Computed values

## Sr$_2$Cu$_2$HgO$_2$Se$_2$ in I4/mmm
HSE06 results
density of states within about 0.2 eV of the Fermi level: 0.035 states/eV per atom
shear modulus (Hill average): 24.87 GPa
Young's modulus (Hill average): 66.62 GPa
elastic constant C11: 140.4 GPa
elastic constant C12: 75.41 GPa
elastic constant C13: 37.72 GPa

## Nb$_3$Pd in Pm$\bar{3}$n
optPBE-vdW results
lowest optical phonon at the zone centre (negative if imaginary): 75.11 cm⁻¹

## InGdPtGe$_2$ in I$\bar{4}$m2
HSE06 results
calculated band gap: 0.0 eV

## ordered Hf$_{0.5}$Zr$_{1.5}$Cu in P4mm
PBEsol results
density of states within about 0.2 eV of the Fermi level: 0.584 states/eV per atom
shear modulus (Hill average): 51.39 GPa
Young's modulus (Hill average): 135.2 GPa
elastic constant C11: 194.0 GPa
elastic constant C12: 72.67 GPa
elastic constant C13: 100.4 GPa

## Rb$_3$P in P6$_3$/mmc
BLYP results
energy of formation: -0.4 eV per atom

## Mg$_6$AgGa$_2$ in P$\bar{6}$2m
optB88-vdW results
remark: doubtful: it includes the strain energy of another functional's geometry
energy of formation: -0.2 eV per atom

## Ta$_3$Ru$_4$Cu in Pmmm
HSE06 results
elastic Debye temperature: 385.1 K

## YNiSi$_2$ in R$\bar{3}$m
PBEsol results
volume: 16 Å³ per atom

## Pd2Ni in I4/mmm
HSE06 results
remark: without LO-TO splitting
top optical phonon: 233 cm⁻¹

## MgHg$_2$Cl$_6$ in C2/m
HSE06+D3(BJ) results
lowest optical phonon at the zone centre (negative if imaginary): 20.94 cm⁻¹

## CdHgSTe in R3m, -3.6% equibiaxial strain in (10$\bar{1}$0), other strain components zero
MACE-MPA-0 (machine-learned potential) results
lowest optical phonon at the zone centre (negative if imaginary): 11.32 cm⁻¹

## 2H delafossite CuAlO$_2$, +0.8% biaxial strain parallel to (10$\bar{1}$0)
PBEsol results
lowest optical phonon at the zone centre (negative if imaginary): 78.48 cm⁻¹

## Al3NPAs in P3m1, -0.5% biaxial strain in the (11-20) plane
HSE06 results
calculated smallest direct gap: 0.211 eV
energy relative to the unstrained cell: 0.753 meV/atom
mean in-plane stress, positive in tension: -1.233 GPa

## OsGe in P2$_1$3
HISS results
calculated smallest direct gap: 1.282 eV

## SiC in Cmmm, -0.8% biaxial strain in the (001) plane
rev-vdW-DF2 results
remark: without LO-TO splitting
top optical phonon: 1424 cm⁻¹
experimental value: unstrained SiC (3C (zinc blende), F-43m): highest zone-centre phonon = 797.5 cm⁻¹ (292 K, FTIR reflectance)

## CaSc2TiO6 in R-3
MS1 results
volume: 14 Å³ per atom

## Cs$_3$RbH$_4$Se$_4$ in P1
AM05 results
energy of formation: -0.9 eV per atom

## TiIr$_7$ in Fm$\bar{3}$m, +1% biaxial strain parallel to (001)
r²SCAN results
remark: without LO-TO splitting
top optical phonon: 207 cm⁻¹

## Li4SnSiS6 in Cm
HSE06 results
remark: without LO-TO splitting
top optical phonon: 587 cm⁻¹

## HfCuGa in P-6m2, on the lattice of HfAuGa
PBEsol results
density of states within about 0.4 eV of the Fermi level: 0.566 states/eV per atom
highest zone-centre vibration of the computed cell: 193.9 cm⁻¹

## LiCuC$_2$ in P4/mmm
r²SCAN results
density: 2.867 g/cm³
mean distance to the nearest neighbour: 1.690 Å
lattice constant a: 3.335 Å
lattice constant c: 4.920 Å
mean distance from the Li site to its 8 nearest neighbours: 2.439 Å

## ordered Cs$_{0.5}$Rb$_{1.5}$Te in P$\bar{4}$m2
LDA results
mean electron mass: 0.29 electron masses

## Li$_3$AsSe$_3$S in Cm
r²SCAN results
volume: 23 Å³ per atom

## Cs$_2$Au$_2$Zn$_2$Te$_3$Se in Cm
HSE06 results
highest zone-centre vibration of the computed cell: 215.1 cm⁻¹
energy of mixing from CsAuZnSe2 and CsAuZnTe2 in the Cmme structure: 2.794 meV/atom